With r²SCAN+SOC, we obtain for SrMgGa4 [P6/mmm] a density of states within about 0.2 eV of the Fermi energy of 0.420 states/eV per atom. Calculations on ZrTiSnS6 [P3m1] with TPSSh yield a calculated bandgap of 1.1 eV. With HISS, we obtain for SrSc2O4 [Ama2] ((010) biaxial strain, ε = -0.5%) a calculated smallest valence-to-conduction band gap at the same k-point of 5.820 eV. Calculations on ordered Sn0.75Si0.25S2 [P-4] with DFT (PBEsol) (remark: doubtful) yield a directionally averaged hole effective mass (harmonic mean) of 0.606 m0. Calculations on Ba2Ag2AsSb [P-6m2] with r2SCAN meta-GGA yield a lowest optical-branch frequency at the BZ center (negative for an imaginary mode) of 58.89 cm^-1. With DFT (PBEsol), we obtain for Sc2N [I4_1/amd] a formation energy of -1.4 eV/atom. With r²SCAN+rVV10, we obtain for CaBa2Br6 [R-3m] a crystallographic density D_x of 3.866 g/cm^3, a mean nearest-neighbour distance of 3.130 Å, a lattice constant a of 4.733 Å, a cell length c of 52.75 Å and a mean bond length between the Ba site and its 6 nearest neighbours of 3.188 Å. Calculations on CuSe2 [Pnnm] with DFT (PBEsol) yield a bulk resistivity at room temperature of 26 μΩ·cm. Calculations on ScVB4 [P6/mmm] with DFT (PBEsol) yield a C33 of 439.1 GPa, a C44 of 246.6 GPa, an isotropic Poisson ratio (VRH) of 0.123, a longitudinal acoustic velocity (polycrystalline average) of 11.33 km s⁻¹, an aggregate shear-wave velocity V_S of 7.427 km s⁻¹ and a Debye temperature Θ_D from the average sound velocity of 1181 K. With DFT (PBEsol), we obtain for Pt3CdO6 [Cmmm] (remark: without LO-TO splitting) a highest Γ-point phonon frequency of 687 cm^-1. With r²SCAN+D3(BJ), we obtain for BiSb3S4Te2 [Pm] a V/N of 28 Å3/atom. With r2SCAN meta-GGA, we obtain for Li2GeTe3 [Imm2] a lowest optical-branch frequency at the BZ center (negative for an imaginary mode) of 27.16 cm^-1. With HSE06+D3(BJ), we obtain for Sn3SSe5 [P3m1] a V/N of 24 Å3/atom. With DFT (PBEsol), we obtain for In3P2Sb [I-4m2] (under an applied pressure of 2 GPa) (remark: without LO-TO splitting) a highest Γ-point phonon frequency of 311 cm^-1. As measured, In3P2Sb (alloy, F-43m) has a highest zone-centre phonon of 295 cm⁻¹ (film, room-temperature Raman scattering). With evGW0@r²SCAN, we obtain for Cu2CdSiS2Te2 [Fmm2] (under an applied pressure of 2 GPa) a calculated bandgap of 1.1 eV. Calculations on GaN ((11-20) biaxial strain, ε = +3%) with DFT (PBEsol) yield a lowest optical-branch frequency at the BZ center (negative for an imaginary mode) of 135.2 cm^-1, a one-third of the trace of the high-frequency dielectric tensor of 6.239, an average lattice thermal conductivity at room temperature of 149.8 W/(m·K), a 300 K lattice thermal conductivity (LTC) transverse to the c axis of 154.8 W/(m·K), a lattice thermal conductivity κ_L along c at room temperature of 139.6 W/(m·K) and a κ_l,avg (300 K, no isotope scattering) of 194.9 W/(m·K). Measurements on GaN (P63mc) find a thermal conductivity of 2 W/(cm K), or 200 W/(m K) (single crystal, 1e+18 carriers per cm³, in the basal plane, 298 K, n-type, laser flash). Measurements on unstrained GaN (P63mc) find a thermal conductivity of 2.3 W/(cm K) (bulk) and a thermal conductivity of 200 W/(m K) (along c). Measurements on unstrained GaN (hexagonal, P63mc) find an electronic permittivity of 5.35 (298 K). With PET-MAD-S 1.6 (machine-learned potential), we obtain for KAuH2 [R-3m] (remark: doubtful: it relaxed to a cell whose proportions differ from the given one's by over 8%) a lowest optical-branch frequency at the BZ center (negative for an imaginary mode) of 90.43 cm^-1. With PET-OMat-S (machine-learned potential), we obtain for Li3ScBi2 [P-3m1] a Voigt–Reuss–Hill shear modulus of 24.63 GPa, a Young's modulus E in the Hill approximation of 60.83 GPa, a C11 of 76.54 GPa, a C12 of 18.90 GPa, a C13 of 22.26 GPa and a C33 of 64.43 GPa. Calculations on Sc2O [P-3m1] with r2SCAN meta-GGA yield a bulk resistivity at room temperature of 55 μΩ·cm. With r²SCAN+D3(BJ)-ATM, we obtain for BaSnWO6 [P312] a directionally averaged hole effective mass (harmonic mean) of 1.970 m0. Calculations on AgC2N3 [Pnma] ((001) biaxial strain, ε = +2%) with r2SCAN meta-GGA yield a longest C–neighbour distance in the first coordination sphere of 1.288 Å. With WC, we obtain for ordered Mg0.5Hg0.5SiSb2 [I-4] a V/N of 30 Å3/atom. With SevenNet-l3i5+D3(BJ) (machine-learned potential), we obtain for SbAs3O4F4 [P1] a bulk modulus B_0 of 13 GPa. With r2SCAN meta-GGA, we obtain for Ca2CoPt3 [C2/m] a total magnetic moment per atom of 0.0 μ_B/atom.